W2MoSe6 (P-6m2), at 1 GPa | r2SCAN+D3(BJ) | unit-cell edge length a 3.288 Å | lattice parameter c 19.84 Å | crystal density 8.378 g/cm^3 | average nearest-neighbor distance ⟨dNN⟩ 2.525 Å | shortest Mo–neighbor distance in the first coordination shell 2.521 Å | distance from molybdenum to the furthest atom in its first coordination sphere 2.521 Å
Co2Ge (Pnma), -0.8% uniaxial strain along [010] | DFT-PBEsol | unit-cell edge length a 4.961 Å | b-axis lattice constant 3.740 Å | lattice parameter c 7.152 Å | crystal density 9.535 g/cm^3 | average nearest-neighbor distance ⟨dNN⟩ 2.336 Å | shortest Ge–neighbor distance in the first coordination shell 2.319 Å; vs expt.: Co2Ge (orthorhombic Co2Si-type, Pnma): a = 5.02, b = 3.82, c = 7.26 Å (XRD, on the paper's own axes); unstrained Co2Ge (hexagonal, P63/mmc): density = 8.91 g/cm³
InNiMg5 (P4/mmm), -1.5% biaxial strain in the (001) plane | DFT-r2SCAN | unit-cell edge length a 4.405 Å | lattice parameter c 7.252 Å | crystal density 3.481 g/cm^3 | average nearest-neighbor distance ⟨dNN⟩ 2.765 Å | shortest In–neighbor distance in the first coordination shell 3.109 Å | distance from indium to the furthest atom in its first coordination sphere 3.115 Å
ZnMn3La2Si4 (P-4m2), no spin | DFT-PBEsol | unit-cell edge length a 4.017 Å | crystal density 6.227 g/cm^3 | average nearest-neighbor distance ⟨dNN⟩ 2.512 Å
Ni3FeMn4 (Pmmm) | DFT-PBEsol | unit-cell edge length a 2.909 Å | b-axis lattice constant 3.986 Å | lattice parameter c 7.970 Å | crystal density 8.117 g/cm^3 | average nearest-neighbor distance ⟨dNN⟩ 2.453 Å
Pt4YCa3 (I4/mmm), -0.75% uniaxial strain along [001] | DFT-r2SCAN | unit-cell edge length a 4.921 Å | lattice parameter c 13.78 Å | crystal density 9.851 g/cm^3 | average nearest-neighbor distance ⟨dNN⟩ 2.979 Å | shortest Ca–neighbor distance in the first coordination shell 2.966 Å | distance from calcium to the furthest atom in its first coordination sphere 3.484 Å
Ti3GeN2 (P63/mmc) | DFT-r2SCAN | unit-cell edge length a 3.004 Å | lattice parameter c 17.88 Å | crystal density 5.807 g/cm^3 | average nearest-neighbor distance ⟨dNN⟩ 2.201 Å
orthorhombic Al6Mn, -0.75% uniaxial strain along [001] | DFT-r2SCAN | unit-cell edge length a 7.492 Å | b-axis lattice constant 6.420 Å | lattice parameter c 8.666 Å | crystal density 3.455 g/cm^3 | average nearest-neighbor distance ⟨dNN⟩ 2.480 Å | shortest Mn–neighbor distance in the first coordination shell 2.414 Å; vs expt.: Al6Mn (Cmcm): a = 7.552, b = 6.498, c = 8.87 Å (on the paper's own axes); unstrained Al6Mn (Cmcm): density = 3.307 g/cm³ (X-ray)